Calculated properties

trigonal BaAlSiH [No. 156], -0.8% uniaxial strain along [0001]
functional: GGA-PBEsol
GH: 41.94 GPa
modulus of elasticity (Hill average): 100.0 GPa
elastic constant C11: 137.5 GPa
elastic constant C12: 33.21 GPa
elastic constant C13: 28.75 GPa

tetragonal TiTaAl2 [No. 139]
functional: PET-OMAD-S (machine-learned potential)
GH: 71.70 GPa
modulus of elasticity (Hill average): 181.7 GPa
elastic constant C11: 169.2 GPa
elastic constant C12: 125.0 GPa
elastic constant C13: 88.57 GPa
elastic constant C33: 227.6 GPa

rhombohedral TiWC [No. 160]
functional: MACE-MPA-0 (machine-learned potential)
remark: doubtful: the cell is unstable against strain in DFT
GH: 37.80 GPa
modulus of elasticity (Hill average): 107.1 GPa
elastic constant C11: 382.6 GPa
elastic constant C12: 168.1 GPa
elastic constant C13: 133.0 GPa
elastic constant C33: 320.8 GPa

GaIn2P3 [P3m1]
functional: PET-OMAD-S (machine-learned potential)
GH: 33.59 GPa
modulus of elasticity (Hill average): 86.59 GPa
elastic constant C11: 118.0 GPa
elastic constant C12: 45.01 GPa
elastic constant C13: 38.96 GPa
elastic constant C33: 133.9 GPa

Nb2Zr2CN [P4mm]
functional: PET-MAD-S 1.6 (machine-learned potential)
GH: 83.61 GPa
modulus of elasticity (Hill average): 214.3 GPa
elastic constant C11: 270.0 GPa
elastic constant C12: 116.6 GPa
elastic constant C13: 106.1 GPa
elastic constant C33: 274.5 GPa

tetragonal AlB3N4 [No. 115]
functional: GGA-PBEsol
GH: 249.8 GPa
modulus of elasticity (Hill average): 595.0 GPa
elastic constant C11: 732.7 GPa
elastic constant C12: 38.05 GPa
elastic constant C13: 173.8 GPa

NaMg5 [P-62m]
functional: PET-OMAD-S (machine-learned potential)
GH: 16.10 GPa
modulus of elasticity (Hill average): 40.72 GPa
frequency of the highest optical mode at Γ in the computed cell: 236.9 cm⁻¹
ΔE_mix vs. P63/mmc Na and P63/mmc Mg: 52.17 meV/atom
Hill-averaged Poisson ratio: 0.264
aggregate compressional wave velocity VP: 5.460 km s⁻¹

alpha-Ga2O3 [R-3c]
functional: PET-OMAD-S (machine-learned potential)
GH: 92.55 GPa
modulus of elasticity (Hill average): 242.3 GPa
elastic constant C11: 373.5 GPa
elastic constant C12: 165.6 GPa
elastic constant C13: 127.8 GPa
elastic constant C33: 323.7 GPa
lab value: Ga2O3 (R-3c): Young's modulus = 283.4 GPa (film, (0001) face, nanoindentation); Ga2O3 (β, C2/m): shear modulus = 88 GPa (Voigt average from measured single-crystal stiffnesses)

zinc blende GaSb
functional: GGA-PBEsol
GH: 31.01 GPa
modulus of elasticity (Hill average): 77.46 GPa
elastic constant C11: 80.68 GPa
elastic constant C12: 36.80 GPa
elastic constant C44: 39.10 GPa
Hill-averaged Poisson ratio: 0.249
lab value: shear modulus = 34.2 GPa (isotropic average of measured elastic constants), Young's modulus = 76 GPa (sphalerite), C11 = 90.89 GPa (zinc blende), C12 = 40.33 GPa (298 K, ultrasonic wave velocities), C44 = 43.22 GPa (cubic), Poisson's ratio = 0.248 (isotropic average of measured elastic constants)

W2VN3 [P-6m2]
functional: PET-OMat-S (machine-learned potential)
GH: 173.2 GPa
modulus of elasticity (Hill average): 443.8 GPa
elastic constant C11: 595.3 GPa
elastic constant C12: 186.2 GPa
elastic constant C13: 203.6 GPa
elastic constant C33: 666.0 GPa

ε-FeSi [P213], at 16 GPa
functional: PET-OMAD-S (machine-learned potential)
GH: 157.7 GPa
modulus of elasticity (Hill average): 402.0 GPa
elastic constant C11: 498.3 GPa
elastic constant C12: 196.1 GPa
elastic constant C44: 162.3 GPa
Hill-averaged Poisson ratio: 0.274
lab value: FeSi (P213) at ambient pressure: shear modulus = 116.5 GPa (ultrasonic interferometry with synchrotron X-rays), Young's modulus = 310 GPa, C11 = 346.3 GPa (single crystal, 6.5 K, ultrasonic pulse-echo), C12 = 112.9 GPa (single crystal, 292.8 K, ultrasonic pulse-echo), C44 = 139.2 GPa (single crystal, 6.5 K, ultrasonic pulse-echo)

tetragonal CuInTe2 [No. 122], at 6 GPa
functional: GGA-PBEsol
GH: 19.56 GPa
modulus of elasticity (Hill average): 54.20 GPa
elastic constant C11: 94.27 GPa
elastic constant C12: 71.70 GPa
elastic constant C13: 70.72 GPa
lab value: CuInTe2 (chalcopyrite, I-42d) at ambient pressure: Young's modulus = 64 GPa (ultrasound)

CdZnO2 [R3m]
functional: GGA-PBEsol
GH: 24.04 GPa
modulus of elasticity (Hill average): 67.52 GPa
elastic constant C11: 151.0 GPa
elastic constant C12: 89.90 GPa
elastic constant C13: 94.62 GPa
elastic constant C33: 212.4 GPa

trigonal ordered Sc0.5In0.5N [No. 156]
functional: PET-MAD-S 1.6 (machine-learned potential)
GH: 47.29 GPa
modulus of elasticity (Hill average): 126.8 GPa
elastic constant C11: 221.3 GPa
elastic constant C12: 115.7 GPa
elastic constant C13: 106.0 GPa
elastic constant C33: 137.8 GPa

alpha-BeSO4
functional: GGA-PBEsol
GH: 33.32 GPa
modulus of elasticity (Hill average): 74.02 GPa
elastic constant C11: 80.99 GPa
elastic constant C12: -22.35 GPa
elastic constant C13: 24.89 GPa

hexagonal TaN [No. 194]
functional: PET-OMAD-S (machine-learned potential)
GH: 188.8 GPa
modulus of elasticity (Hill average): 473.3 GPa
elastic constant C11: 552.0 GPa
elastic constant C12: 215.7 GPa
elastic constant C13: 196.9 GPa
elastic constant C33: 554.0 GPa
lab value: TaN (hexagonal): Young's modulus = 590 GPa

AlB2-type LuB2
functional: PET-OMAD-S (machine-learned potential)
GH: 135.2 GPa
modulus of elasticity (Hill average): 323.6 GPa
elastic constant C11: 406.8 GPa
elastic constant C12: 51.58 GPa
elastic constant C13: 122.9 GPa
elastic constant C33: 224.4 GPa

HfWVC2 [R3m]
functional: SevenNet-0 (machine-learned potential)
GH: 81.96 GPa
modulus of elasticity (Hill average): 223.1 GPa
elastic constant C11: 368.1 GPa
elastic constant C12: 183.9 GPa
elastic constant C13: 221.6 GPa
elastic constant C33: 438.2 GPa

tetragonal Cd3STe2 [No. 119]
functional: GGA-PBEsol
GH: 14.68 GPa
modulus of elasticity (Hill average): 39.88 GPa
elastic constant C11: 72.84 GPa
elastic constant C12: 29.09 GPa
elastic constant C13: 40.80 GPa

cubic Ga3BP4 [No. 215]
functional: PET-OMAD-S (machine-learned potential)
GH: 52.92 GPa
modulus of elasticity (Hill average): 134.2 GPa
frequency of the highest optical mode at Γ in the computed cell: 580.2 cm⁻¹
enthalpy of mixing ΔH_mix from the F-43m end members BP and GaP: 123.0 meV/atom
Hill-averaged Poisson ratio: 0.268
empirically predicted hardness HV: 7.991 GPa

ScYGaN3 [P3m1], on the lattice of ScInGaN3
functional: PET-MAD-S 1.6 (machine-learned potential)
GH: 123.8 GPa
modulus of elasticity (Hill average): 317.4 GPa
elastic constant C11: 433.3 GPa
elastic constant C12: 176.5 GPa
elastic constant C13: 131.1 GPa
elastic constant C33: 442.5 GPa

wurtzite InAs
functional: GGA-PBEsol
GH: 25.71 GPa
modulus of elasticity (Hill average): 66.80 GPa
elastic constant C11: 92.57 GPa
elastic constant C12: 41.53 GPa
elastic constant C13: 30.63 GPa
elastic constant C33: 108.4 GPa
lab value: InAs (F-43m): Young's modulus = 74 GPa; InAs (zincblende, F-43m): shear modulus = 31.4 GPa (isotropic polycrystal average)

trigonal InGaAlN3 [No. 156], -0.8% biaxial strain in the (0001) plane
functional: GGA-PBEsol
GH: 82.16 GPa
modulus of elasticity (Hill average): 213.5 GPa
elastic constant C11: 310.2 GPa
elastic constant C12: 116.2 GPa
elastic constant C13: 92.95 GPa

monoclinic ordered Al0.5In0.5N [No. 8]
functional: GGA-PBEsol
GH: 78.58 GPa
modulus of elasticity (Hill average): 203.4 GPa
frequency of the highest optical mode at Γ in the computed cell: 698.5 cm⁻¹
enthalpy of mixing ΔH_mix from the P63mc end members InN and AlN: 74.91 meV/atom
Hill-averaged Poisson ratio: 0.294
empirically predicted hardness HV: 11.87 GPa

orthorhombic Sn3PbO8 [No. 71]
functional: GGA-PBEsol
GH: 73.58 GPa
modulus of elasticity (Hill average): 193.6 GPa
frequency of the highest optical mode at Γ in the computed cell: 705.4 cm⁻¹
Hill-averaged Poisson ratio: 0.315
aggregate compressional wave velocity VP: 6.014 km s⁻¹
polycrystalline transverse sound velocity: 3.123 km s⁻¹

rhombohedral ordered Sc0.5Al0.5N [No. 166], -2.4% biaxial strain in the (0001) plane
functional: GGA-PBEsol
GH: 186.4 GPa
modulus of elasticity (Hill average): 455.6 GPa
elastic constant C11: 551.6 GPa
elastic constant C12: 160.7 GPa
elastic constant C13: 113.6 GPa

CdSe [Cmc21]
functional: PET-OMAD-S (machine-learned potential)
GH: 14.18 GPa
modulus of elasticity (Hill average): 38.96 GPa
elastic constant C11: 70.66 GPa
elastic constant C12: 44.71 GPa
elastic constant C13: 37.21 GPa
elastic constant C33: 82.01 GPa
lab value: CdSe (P63mc): shear modulus = 15.3 GPa, Young's modulus = 50 GPa

LiNO3 [R-3c]
functional: GGA-PBEsol
GH: 28.66 GPa
modulus of elasticity (Hill average): 70.61 GPa
elastic constant C11: 104.3 GPa
elastic constant C12: 29.96 GPa
elastic constant C13: 16.89 GPa
elastic constant C33: 69.85 GPa

L12 Cu3Pd [Pm-3m]
functional: PET-OMAD-S (machine-learned potential)
GH: 55.69 GPa
modulus of elasticity (Hill average): 150.2 GPa
frequency of the highest optical mode at Γ in the computed cell: 244.3 cm⁻¹
ΔE_mix vs. Fm-3m Pd and Fm-3m Cu: -96.28 meV/atom
Hill-averaged Poisson ratio: 0.348
aggregate compressional wave velocity VP: 4.866 km s⁻¹

tetragonal Na2Zn [No. 140]
functional: SevenNet-0 (machine-learned potential)
GH: 7.86 GPa
modulus of elasticity (Hill average): 20.83 GPa
elastic constant C11: 25.55 GPa
elastic constant C12: 14.56 GPa
elastic constant C13: 15.41 GPa
elastic constant C33: 39.86 GPa

CsCl-type LiAg [Pm-3m]
functional: PET-OMAD-S (machine-learned potential)
GH: 14.49 GPa
modulus of elasticity (Hill average): 39.50 GPa
elastic constant C11: 51.88 GPa
elastic constant C12: 46.01 GPa
elastic constant C44: 35.48 GPa
Hill-averaged Poisson ratio: 0.363

KYO2 [R-3m]
functional: GGA-PBEsol
GH: 54.05 GPa
modulus of elasticity (Hill average): 134.6 GPa
elastic constant C11: 203.1 GPa
elastic constant C12: 56.23 GPa
elastic constant C13: 35.90 GPa